compound  symmetry  system  experimental value  method  remark  average volume per atom [Å³ per atom]
LiHg2TlTe4  P1  -  -  GGA-PBEsol  -  33.9
NiSn2P3  Cm  -  -  DFT-LDA  -  20.9
OsNa2Cl6  No. 148  -  -  optPBE-vdW  -  24.2
RbCrSe2O8  P-3  spins parallel  -  r²SCAN  -  15.2
SrAgAs  P-6m2  -  SrAgAs (P63/mmc): volume = 24.55 Å³/atom (diffraction)  r²SCAN  -  25.3
Al2Ru  No. 139  under biaxial strain of +1.5% in the (100) plane  -  GGA-PBEsol  -  13.9
MnBa2B2O6  No. 166  -  -  GGA-PBEsol  not the ground state  12.6
AlNiHf  No. 189  uniaxial strain ∥ [1-100]: -2.4%  -  r²SCAN  -  15.3
CuAg7  No. 123  -  -  MACE-MPA-0 (machine-learned potential)  -  17.3
Al3In3As2Sb4  No. 156  -  -  SG4  -  29.6
Co5WTa2  No. 47  at 4 GPa  -  GGA-PBEsol  -  12.2
Ta2SnO6  C2/m  -0.8% biaxial strain in the (001) plane  unstrained Ta2SnO6 (Cc): volume = 12.85 Å³/atom (diffraction)  r²SCAN  -  14.4
B2 FeCo  No. 221  -  volume = 11.66 Å³/atom (diffraction)  MACE-MPA-0 (machine-learned potential)  -  11.7
LiScHfCoCu2Al3  Pm  -  -  HSE  -  15.3
L10 FePt  -  under biaxial strain of +0.8% in the (001) plane  unstrained FePt (P4/mmm): volume = 13.70 Å³/atom (diffraction)  PET-OMat-S (machine-learned potential)  not the ground state  13.1
Ir2Co3Si5  No. 12  -  -  r²SCAN  -  11.9
AlMg2SbN4  No. 31  uniaxial strain ∥ [001]: +0.75%  -  GGA-PBEsol  -  12.6
ZnCdGeO4  No. 10  -  -  GGA-PBEsol  -  10.7
RbF  No. 160  -  RbF (Fm-3m): volume = 22.43 Å³/atom (diffraction)  HSE  -  23.0
CdLi2SiTe4  No. 121  uniaxial strain ∥ [001]: -0.75%  -  r²SCAN  -  30.5
LaLuAsBi  R3m  +1.5% biaxial strain in the (0001) plane  -  PET-OMAD-S (machine-learned potential)  -  29.1
BC8 Si  -  uniaxial strain ∥ [110]: +3%  unstrained Si (Ia-3): volume = 18.26 Å³/atom (diffraction)  GGA-PBEsol  -  18.4
Ba2Cu2PSbF2  P4mm  -  -  GGA-PBEsol  -  20.6
ZrY2P3  No. 164  -  -  mBEEF  -  21.2
CoIrVGe  No. 99  -  -  r²SCAN  -  13.1
Cu4Ti3Co  No. 99  -  -  SevenNet-l3i5 (machine-learned potential)  -  13.3
Cu2CdSnTe4  I-42m  +3% uniaxial strain along [100]  -  GGA-PBEsol  -  29.7
ludlockite Fe4PbAs10O22  -  under biaxial strain of -1% in the (001) plane  unstrained Fe4PbAs10O22 (P-1): volume = 15.02 Å³/atom (diffraction)  r2SCAN+rVV10  not the ground state  14.5
Bi2Se3  R-3m  -  volume = 28.38 Å³/atom (diffraction)  r²SCAN  -  27.6
NiAs-type TiTe  P63/mmc  -  volume = 20.34 Å³/atom (diffraction)  r2SCAN+D3(BJ)-ATM  -  21.0
Rb2LiNF6  Fm-3m  -  -  GGA-PBEsol  -  12.9
ordered Ta0.5Nb0.5BiP  No. 6  -  -  GGA-PBEsol  -  20.2